Calculated properties

At the PBE level, PrPdSn [No. 189] shows a formation enthalpy of -0.89 eV per atom. According to HSE06, Ba2OTe [C2/c] has a calculated bandgap of 2.94 eV. As measured, Ba2OTe (P4/nmm) has an optical gap of 3.0 eV (approximate value). At the r²SCAN level, GdRh<sub>5</sub>In<sub>4</sub> [No. 83] shows a formation enthalpy of -0.60 eV per atom. At the DD-r²SCANH with spin-orbit coupling level, Tl<sub>2</sub>Hg<sub>3</sub>S<sub>4</sub> [No. 15] shows an E<sub>g</sub>^dir − E<sub>g</sub> (DD-r2SCANH) of 0.02 eV. According to PBE, Ba<sub>2</sub>Ti<sub>3</sub>V<sub>2</sub>O<sub>9</sub> [No. 123] has a mean atomic volume of 12.1 A^3/atom. At the r²SCAN+rVV10 level, CaPd<sub>5</sub>SiAs<sub>2</sub> [No. 63] shows a mean atomic volume of 17.5 A^3/atom. At the r²SCAN+rVV10 level, K<sub>9</sub>Mg<sub>8</sub>Sb<sub>7</sub>O<sub>30</sub> [No. 8] shows a formation enthalpy of -2.17 eV per atom. At the r²SCAN+rVV10 level, Zr2TiI6 [P21/m] shows a formation enthalpy of -0.99 eV per atom. According to HSE06, Ac<sub>2</sub>ThSnSe<sub>3</sub> [No. 9] has a calculated smallest direct band-gap energy E<sub>g</sub>,dir of 0.61 eV. At the r²SCAN+U level, AgMnF3 [Pm-3m] shows a calculated bandgap of 0.23 eV. At the r²SCAN+U+rVV10 level, CsMoCl<sub>3</sub> [No. 15] shows a mean atomic volume of 29.7 A^3/atom. At the r²SCAN+rVV10 level, SrBi<sub>2</sub>Te<sub>4</sub> [No. 166] shows a mean atomic volume of 35.8 A^3/atom. According to r²SCAN, LiTlCu<sub>2</sub>S<sub>2</sub> [No. 129] has a density ρ of 6.20 g/cm3, an energy above the lowest-energy combination of other phases of 36 meV per atom and an energy of cohesion of 3.47 eV per atom. According to HSE06, CsLiMn<sub>2</sub>Sb<sub>2</sub> [No. 107] has a formation enthalpy of -0.52 eV per atom. According to r²SCAN+U, BaFe<sub>2</sub>O<sub>3</sub> [No. 71] has a net spin moment of 0.00 μ_B/atom. According to HSE06, NaCd<sub>4</sub>As<sub>3</sub> [No. 166] has a mean atomic volume of 24.8 A^3/atom. When it is measured, the volume is 24.12 Å³/atom (200 K, diffraction). At the r²SCAN+rVV10 level, Mn<sub>2</sub>OSe [No. 115] shows a mean atomic volume of 16.9 A^3/atom. At the r²SCAN level, Ag<sub>3</sub>CuF<sub>6</sub> [No. 128] shows a formation enthalpy of -1.43 eV per atom. According to r²SCAN, TmLuO<sub>3</sub> [No. 155] (remark: 4f levels left out) has a calculated bandgap of 4.86 eV. At the HSE06 level, LaAuO<sub>2</sub> [No. 166] shows a mean atomic volume of 19.3 A^3/atom. At the HSE06 level, Ba<sub>3</sub>Ac<sub>2</sub>Sb<sub>2</sub>Se<sub>3</sub> [No. 160] shows a calculated smallest direct band-gap energy E<sub>g</sub>,dir of 0.87 eV. At the HSE06 level, double perovskite NaLaMgTeO<sub>6</sub> shows a calculated bandgap of 4.72 eV. According to r²SCAN, NaPrSnO4 [Pmc21] has a formation enthalpy of -2.47 eV per atom. At the r²SCAN level, InCrTeO6 [P42nm] (remark: the magnetic order is undecided) shows a maximum on-site magnetic moment of 2.43 Bohr magnetons, a saturation magnetisation μ_0M_s of 0.34 T and an energy of the lowest non-ferromagnetic order relative to the ferromagnetic state of 0.0 meV per magnetic atom. At the r²SCAN+rVV10 level, ZrBrCl [No. 186] shows a net spin moment of 0.00 μ_B/atom. According to r²SCAN+rVV10, Rb2LiVS4 [Fddd] has a net spin moment of 0.00 μ_B/atom. According to r²SCAN, Pb<sub>2</sub>LuSbO<sub>6</sub> [No. 225] has a net spin moment of 0.00 μ_B/atom. According to HSE06, BaCuAs [No. 194] has a calculated bandgap of 0.16 eV. According to HSE06, Cs<sub>2</sub>TlBi [No. 225] has a calculated bandgap of 0.44 eV. At the HSE06 level, Cs<sub>2</sub>KYF<sub>6</sub> [No. 225] shows a calculated bandgap of 8.91 eV. According to r²SCAN, Th2CH3 [P-3m1] has an elastic shear modulus of 63.3 GPa and an elastic modulus (E) of 164 GPa. According to r²SCAN, Fe6C [C2/m] has a mean atomic volume of 10.9 A^3/atom.